First-principles data

Calculations on NaTaN2 (space group R-3m, No. 166) (in the unit cell of CuTaN2) with LDA+U yield an electron effective mass of 0.76 m_e.
Calculations on ScInN2 (space group P3m1) (+3.6% biaxial strain in the (0001) plane) with PBE yield a volume of 15.5 Å³/atom.
With PBEsol, we obtain for Al4PAs2Sb (space group R3m, No. 160) a transverse speed of sound in a polycrystal of 3.214 km/s and an elastic Debye temperature of 370.5 K.
With LDA, we obtain for TiMo3S8 (space group P-6m2) a calculated band gap of 0.00 eV.
With PBEsol, we obtain for HfZr3O8 (space group P4/mmm) a lattice constant a of 3.574 Å, a lattice constant c of 10.11 Å, a density of 7.457 g/cm³ and a mean distance to the nearest neighbour of 2.187 Å.
Calculations on HfWO5 (space group Pmn21) (-1% uniaxial strain along [001]) with PBE yield a calculated band gap of 0.93 eV.
With WC, we obtain for WVO4 (space group Pc, No. 7) (remark: doubtful: the average over energy may be far from the value at the Fermi level itself, and can even change the other way) a density of states within about 0.4 eV of the Fermi level of 0.426 states/eV per atom.
Calculations on beta-Cu2HgI4 with PET-OMAD-S (machine-learned potential) yield a shear modulus (Hill average) of 8.34 GPa, a Young's modulus (Hill average) of 21.70 GPa, an elastic constant C11 of 26.77 GPa, an elastic constant C12 of 18.24 GPa, an elastic constant C13 of 13.51 GPa and an elastic constant C33 of 22.29 GPa.
With PBEsol, we obtain for SnZrO3 (space group Pm-3m, No. 221) (in the unit cell of PbZrO3) a calculated band gap of 1.71 eV.
Calculations on 2H-InAs (+2% uniaxial strain parallel to [1-100]) with PBEsol+D3(BJ) yield a volume of 27.5 Å³/atom. In experiments on unstrained InAs (F-43m), the volume is 27.79 Å³/atom (diffraction).
Calculations on WSTe (space group R3m, No. 160) (P = 2 GPa) with PBE+D3(BJ) yield an electron effective mass of 0.40 m_e.
Calculations on Ba2TiRuO6 (space group Fm-3m, No. 225) with SevenNet-0 (machine-learned potential) yield a volume of 13.2 Å³/atom.
Calculations on α-quartz-type FePO4 (space group P3121) (-1% biaxial strain in the (11-20) plane) with PET-OMat-S (machine-learned potential) (remark: not the ground state) yield a volume of 14.8 Å³/atom. When unstrained FePO4 (P3121) is measured, the volume is 13.66 Å³/atom (293 K, diffraction).
Calculations on AgCu3Ni2Sn2 (space group Pm, No. 6) ((001) in-plane biaxial strain of -1%) with SevenNet-l3i5 (machine-learned potential) yield a volume of 14.6 Å³/atom.
Calculations on LiZnN (space group F-43m) (-0.8% biaxial strain in the (110) plane) with PBE+D3 (remark: without LO-TO splitting) yield a highest zone-center phonon of 524 cm-1.
Calculations on Ga2PAs (space group Pmn21, No. 31) with r2SCAN yield a bulk modulus of 81 GPa.